{"formula": "tetragonal Mo3Ge2", "sg": "P4/mbm, tetragonal", "xc": "r²SCAN", "cell volume per atom [A^3/atom]": 15}
{"formula": "monoclinic Ba3ZrMo2O9", "sg": "C2, monoclinic", "xc": "r2SCAN+U", "cell volume per atom [A^3/atom]": 14}
{"formula": "TiAl3-type Pd3Tl", "sg": "I4/mmm", "xc": "r²SCAN", "cell volume per atom [A^3/atom]": 17, "measured": "volume = 16.11 Å³/atom (diffraction)"}
{"formula": "orthorhombic MgNi2O4", "sg": "Imma, orthorhombic", "xc": "r2SCAN+U", "cell volume per atom [A^3/atom]": 10}
{"formula": "ScTaB4", "sg": "Immm", "xc": "r²SCAN", "cell volume per atom [A^3/atom]": 9}
{"formula": "paramelaconite (Cu4O3)", "xc": "r2SCAN+U", "cell volume per atom [A^3/atom]": 12, "measured": "volume = 12.09 Å³/atom (diffraction)"}
{"formula": "rhombohedral Mg5B2", "sg": "R-3m, rhombohedral", "xc": "r²SCAN", "cell volume per atom [A^3/atom]": 17}
{"formula": "monoclinic Lu2MgHfO6", "sg": "P2_1/c, monoclinic", "xc": "r2SCANh", "cell volume per atom [A^3/atom]": 12}
{"formula": "tetragonal SmAlSF4", "sg": "P-42m, tetragonal", "xc": "r2SCAN+rVV10", "cell volume per atom [A^3/atom]": 14}
{"formula": "trigonal Li2HgGaGeSb", "sg": "P3m1, trigonal", "xc": "r2SCAN+D4", "cell volume per atom [A^3/atom]": 20}
{"formula": "triclinic Ca2TaTe4", "sg": "P-1, triclinic", "xc": "r²SCAN", "cell volume per atom [A^3/atom]": 31}
{"formula": "orthorhombic HgCdTeSe", "sg": "Pmm2, orthorhombic", "xc": "r2SCAN+rVV10", "cell volume per atom [A^3/atom]": 32}
{"formula": "tetragonal SrAu4S3", "sg": "P4/nmm, tetragonal", "xc": "r²SCAN", "cell volume per atom [A^3/atom]": 25}
{"formula": "trigonal Zr2AgB3", "sg": "P-3m1, trigonal", "xc": "r²SCAN", "cell volume per atom [A^3/atom]": 13}
{"formula": "trigonal GaGe2Te", "sg": "P-3m1, trigonal", "xc": "r²SCAN", "cell volume per atom [A^3/atom]": 27}
{"formula": "triclinic CuGa2Si2N5", "sg": "P1, triclinic", "xc": "r²SCAN", "cell volume per atom [A^3/atom]": 10}
{"formula": "monoclinic copper(II) selenide", "sg": "P2_1/c, monoclinic", "xc": "r2SCAN+rVV10", "cell volume per atom [A^3/atom]": 19, "measured": "CuSe (P63/mmc): volume = 19.31 Å³/atom (diffraction)"}
{"formula": "triclinic NiHf2O5", "sg": "P-1, triclinic", "xc": "r2SCAN+U", "cell volume per atom [A^3/atom]": 12}
{"formula": "hexagonal Ca3C3Te", "sg": "P-6m2, hexagonal", "xc": "r2SCAN+rVV10", "cell volume per atom [A^3/atom]": 20}
{"formula": "CaLa2ZrSe6", "sg": "P21/c", "xc": "r2SCAN+rVV10", "cell volume per atom [A^3/atom]": 27}
{"formula": "NiZnP2", "sg": "Cmcm", "xc": "r²SCAN", "cell volume per atom [A^3/atom]": 17}
{"formula": "Ni3ScF15", "sg": "C2", "case": "no spin", "xc": "r²SCAN", "cell volume per atom [A^3/atom]": 12}
{"formula": "Mo2C", "sg": "Pnnm", "xc": "r²SCAN", "cell volume per atom [A^3/atom]": 12}
{"formula": "monoclinic CuMgCoO3", "sg": "C2, monoclinic", "xc": "r2SCAN+U", "cell volume per atom [A^3/atom]": 10}
{"formula": "orthorhombic Cs2NaAlBi2", "sg": "Ibam, orthorhombic", "xc": "r²SCAN", "cell volume per atom [A^3/atom]": 40}
{"formula": "MnFeAl2", "sg": "I4/mmm", "xc": "r²SCAN", "cell volume per atom [A^3/atom]": 13}
{"formula": "orthorhombic AuNbSbTe4", "sg": "Cmc2_1, orthorhombic", "xc": "r2SCAN+rVV10", "cell volume per atom [A^3/atom]": 29}
{"formula": "hexagonal ScGeBO5", "sg": "P6_3/mmc, hexagonal", "xc": "r²SCAN", "cell volume per atom [A^3/atom]": 11}
{"formula": "chalcopyrite AgAlSe2", "sg": "I-42d", "xc": "r2SCAN+rVV10", "cell volume per atom [A^3/atom]": 24, "measured": "volume = 23.83 Å³/atom (diffraction)"}
{"formula": "Tl2WO6", "sg": "P321", "xc": "B3LYP", "cell volume per atom [A^3/atom]": 14}
{"formula": "hexagonal ZrSiSe4", "sg": "P6_3/mmc, hexagonal", "xc": "r2SCAN+rVV10", "cell volume per atom [A^3/atom]": 26}
{"formula": "tetragonal Pt9Si", "sg": "P4/nmm, tetragonal", "xc": "r²SCAN", "cell volume per atom [A^3/atom]": 16}